{"compound": "GaNaO4Si", "space_group": "No. 82", "method": "DFT (PBEsol)", "shear modulus (Hill average) [GPa]": 26.85, "Young's modulus (Hill average) [GPa]": 68.82, "elastic constant C11 [GPa]": 95.21, "elastic constant C12 [GPa]": 31.55, "elastic constant C13 [GPa]": 42.11}
{"compound": "AgAl5", "space_group": "Pmmm", "method": "EAM (force field)", "volume [Å³ per atom]": 16.7}
{"compound": "F6FeMn", "space_group": "No. 148", "method": "BLYP", "remark": "not the ground state", "density of states within about 0.2 eV of the Fermi level [states/eV per atom]": 0.780, "spin polarisation near the Fermi level [%]": -22.23, "largest spin moment on one atom [μB]": 3.863}
{"compound": "ordered SnS0.375Se0.125Te0.5", "space_group": "No. 166", "method": "DFT (r2SCAN)", "lowest optical phonon at the zone centre (negative if imaginary) [cm⁻¹]": -75.38}
{"compound": "BiCa2LaO6", "space_group": "No. 12", "method": "DFT (PBEsol)", "transverse speed of sound in a polycrystal [km/s]": 2.878, "elastic Debye temperature [K]": 389.4}
{"compound": "Cu5Sn", "space_group": "No. 155", "method": "MACE-MPA-0 (machine-learned potential)", "lowest optical phonon at the zone centre (negative if imaginary) [cm⁻¹]": 79.15}
{"compound": "BaGeMn", "space_group": "No. 129", "system": "under an applied pressure of 3 GPa", "method": "DFT (PBEsol)", "lattice constant a [Å]": 4.018, "lattice constant c [Å]": 8.105, "density [g/cm³]": 6.723, "mean distance to the nearest neighbour [Å]": 2.679, "shortest distance from Ba to its first shell of neighbours [Å]": 3.178, "longest distance from Ba to its first shell of neighbours [Å]": 3.178, "experimental value": "BaGeMn (P4/nmm) at ambient pressure: a = 4.5, c = 7.92 Å (diffraction)"}
{"compound": "B4MoSi", "space_group": "No. 191", "method": "DFT (PBEsol)", "density of states within about 0.2 eV of the Fermi level [states/eV per atom]": 0.477, "shear modulus (Hill average) [GPa]": 104.9, "Young's modulus (Hill average) [GPa]": 267.9, "elastic constant C11 [GPa]": 465.9, "elastic constant C12 [GPa]": 154.1, "elastic constant C13 [GPa]": 57.58}
{"compound": "ClCs4I4Tl", "space_group": "No. 79", "method": "DFT (r2SCAN)", "volume [Å³ per atom]": 53.6}
{"compound": "CdMg2Se3", "space_group": "No. 9", "method": "SevenNet-0 (machine-learned potential)", "volume [Å³ per atom]": 27.9}
{"compound": "At6F3LaSc2", "space_group": "No. 8", "system": "lattice parameters set to LaY2F3At6 values", "method": "r2SCAN+D3(BJ)", "remark": "doubtful: a control may not isolate what it is meant to, or may not be quite as described; without LO-TO splitting", "top optical phonon [cm⁻¹]": 284}
{"compound": "15R-SZn", "system": "uniaxial [1-100] strain of -4.5%", "method": "DFT (r2SCAN)", "lowest optical phonon at the zone centre (negative if imaginary) [cm⁻¹]": 47.19, "mean electronic relative permittivity": 5.430, "long-wavelength refractive index (mean over directions)": 2.330, "experimental value": "unstrained SZn (F-43m): electronic permittivity 5.13; unstrained SZn (phase not stated): refractive index 2.36 (Ag-activated scintillator)"}
{"compound": "AlGaO6W", "space_group": "No. 163", "method": "DFT (PBEsol)", "mean electron mass [electron masses]": 1.05}
{"compound": "As2GeO8Sr", "space_group": "No. 12", "system": "lattice parameters set to BaGeAs2O8 values", "method": "DFT (r2SCAN)", "mean electronic relative permittivity": 3.047, "long-wavelength refractive index (mean over directions)": 1.746}
{"compound": "AlCoIrNi", "space_group": "Pmmm", "method": "DFT (LDA)", "density of states within about 0.2 eV of the Fermi level [states/eV per atom]": 1.258, "mean Fermi velocity [10⁵ m/s]": 2.641, "spin polarisation near the Fermi level [%]": -2.87, "largest spin moment on one atom [μB]": 0.327}
{"compound": "Ir2PdTi3", "space_group": "No. 123", "method": "WC", "density of states within about 0.2 eV of the Fermi level [states/eV per atom]": 1.129}